Calculated properties

1. Na4Ca4Mn8Sn3Sb5 (Pmm2): DFT-r2SCAN volume per atom 24.7 Å³ per atom
2. COF2 (Cmcm): rev-vdW-DF2 volume per atom 15.0 Å³ per atom
3. CsTaAs2 (I-42d): DFT-r2SCAN volume per atom 38.1 Å³ per atom
4. Mn4Ti3Ge5O20 (P-1): r2SCAN+U volume per atom 11.9 Å³ per atom
5. CsAgSiTe3 (C2/m): r2SCAN+rVV10 volume per atom 36.8 Å³ per atom
6. Mo3GeB4 (P-6m2): DFT-r2SCAN volume per atom 10.5 Å³ per atom
7. BaGe2P2 (P42mc): r2SCAN+rVV10 volume per atom 24.7 Å³ per atom; vs experimental value: volume = 24.66 Å³/atom (diffraction)
8. Fe3Ni (Fm-3m): DFT-r2SCAN volume per atom 11.6 Å³ per atom